| Compound | Space group | Case | Method | Remark | Result | measured |
|---|---|---|---|---|---|---|
| (110) La2ZnIn surface | P4/mmm | 8.0 Å film | DFT-r2SCAN | - | average nearest-neighbor distance 3.237 Å; slab thickness between the outermost nuclei 5.312 Å; minimum interatomic distance 3.160 Å | - |
| Mn2Fe2Co2SnSi | P-4m2 | - | DFT-r2SCAN | - | density of states within about 0.4 eV of the Fermi energy 0.759 states/eV per atom; spin polarization ratio near the Fermi energy -41.49 %; largest on-site spin moment 2.779 μB | - |
| NaH | Fm-3m | neutral Na vacancy, 54-atom cell | DFT-PBEsol | - | total magnetic moment per cell 1 μB; largest on-site spin moment 0.019 μB | - |
| SrRu2GeAs | I4mm | Au substituting for Ru (AuRu), 1 in 10 | DFT-r2SCAN | - | density of states within about 0.4 eV of the Fermi energy 0.366 states/eV per atom | - |
| AgBrCl | - | neutral vacant Ag site (VAg) in a sheet, 36-atom cell | DFT (LDA) | - | density of states within about 0.4 eV of the Fermi energy 0.775 states/eV per atom | - |
| 4Hb-TaSe2 | P63/mmc | Br substituting for Se (site 2 of 2), 1 in 32 | r2SCAN+D3(BJ) | doubtful: the cells may differ in a second way, such as a distortion that only some of them made, so their differences needn't come from the stated change | ΔE_sub -0.6 eV | - |
| CdAl2SnO6 | R3 | neutral vacant Al site (VAl) (site 1 of 2), 40-atom cell | PBEsol+SOC | - | total magnetic moment per cell 2.998 μB; largest on-site spin moment 0.403 μB; maximum absolute local orbital moment 0.009 μB | - |
| Y6Ge3Se2Te | C2/m | neutral vacant Ge site (VGe) (site 1 of 2), 36-atom cell, from the pure elements | r2SCAN+D3(BJ)-ATM | doubtful: it includes the strain energy of another functional's geometry | defect formation energy 2.6 eV | - |
| (11-20) LuTeH surface | P-6m2 | 9.6 Å film | DFT-r2SCAN | - | surface energy σ 0.8 J m-2 | - |
| Ca3Ag2Zn | P4/mmm | (101) surface, 6.9 Å film | DFT-PBEsol | - | calculated band gap Eg 0.0 eV | - |
| ScBiRu2O6 | R3 | neutral vacant Ru site (VRu) (site 1 of 2), 30-atom cell, from the pure elements | SevenNet-l3i5 (machine-learned potential) | - | defect formation energy -1.0 eV | - |
| CoPdNi2 | P3m1 | - | DFT-PBEsol | - | incompressibility 219 GPa | - |
| Y2MnSi2 | C2/m | neutral vacant Si site (VSi) (next to 3 Mn, 1 Si and 5 Y), 30-atom cell, from the pure elements | DFT-HSE06 | doubtful: it includes the strain energy of another functional's geometry | defect formation energy 2.6 eV | - |
| W3VS4Te4 | P3m1 | Se substituting for Te (Se_Te) (site 2 of 4), 1 in 16 | r2SCAN+D3(BJ) | - | density of states within about 0.4 eV of the Fermi energy 0.147 states/eV per atom; spin polarization ratio near the Fermi energy -29.25 %; total magnetic moment per cell 3.818 μB; largest on-site spin moment 0.988 μB | - |
| Sr2InTaO6 | C2/m | neutral vacant Sr site (VSr), 30-atom cell | HSEsol | - | calculated width of the largest electronic gap close to EF 4.787 eV; calculated energy of the lowest unoccupied state relative to the highest occupied state 0.000 eV; total magnetic moment per cell 2 μB; largest on-site spin moment 0.542 μB | undoped Sr2InTaO6 (P21/c): band gap = 3.84 eV (powder, diffuse reflectance) |
| CaLaInGa | F-43m | (110) surface, 8.0 Å film | DFT-r2SCAN | doubtful: the cell's symmetry or starting geometry may have kept it from a lower structure | work function 3.5 eV | - |